DFT results

Compound & Space group & Case & Theory & Atomic volume [Å^3/atom] & experiment \\
\hline
Ge5SiN8 & F-43m & +1.5% biaxial strain in the (111) plane & PET-OMat-S (machine-learned potential) & 10.2 & - \\
monoclinic KRbSb2S4 & C2 & under biaxial strain of +1.6% in the (001) plane & HSE06 & 33.1 & - \\
Y2VIr3 & R-3m & - & PBEsol & 17.3 & - \\
orthorhombic KTe & Pbam & under biaxial strain of -2.4% in the (001) plane & PBEsol & 32.9 & unstrained KTe (P63/mmc): volume 42.70 Å³/atom (diffraction) \\
8H-SiC & P63mc & +1.5% uniaxial strain along [0001] & GFN1-xTB (tight binding) & 11.4 & unstrained SiC (8-layer polytype, P63mc): volume 10.34 Å³/atom (diffraction) \\
Ba2CdWO6 & I4/m & at 6 GPa & LDA & 13.5 & - \\
tetragonal Mo2W2Si7Ge & I4mm & at 4.5 GPa & r2SCAN & 13.3 & - \\
tetragonal Al3P2As & I-4m2 & under biaxial strain of +0.5% in the (001) plane & GFN1-xTB (tight binding) & 21.6 & - \\
HfReB2 & Amm2 & - & r2SCAN & 11.1 & - \\
tetragonal ZnMgSe2 & P-4m2 & at 6 GPa & SOGGA & 22.0 & - \\
Sn2TeSe6 & C2/m & - & rVV10 & 27.8 & - \\
L12 Pd3V & - & - & PBEsol & 14.1 & Pd3V (I4/mmm): volume 14.34 Å³/atom (diffraction) \\
theta-TaN & P-6m2 & - & LDA & 10.4 & volume 10.78 Å³/atom (diffraction) \\
L12 GaFe3 & Pm-3m & - & r²SCAN+rVV10 & 12.0 & volume 12.45 Å³/atom (diffraction) \\
monoclinic NiBa2Ge & Cm & - & PET-OMat-S (machine-learned potential) & 36.3 & - \\
tetragonal Ir2Ti2Ca & I4/mmm & at 7.5 GPa & rMS-RPBEl & 18.5 & - \\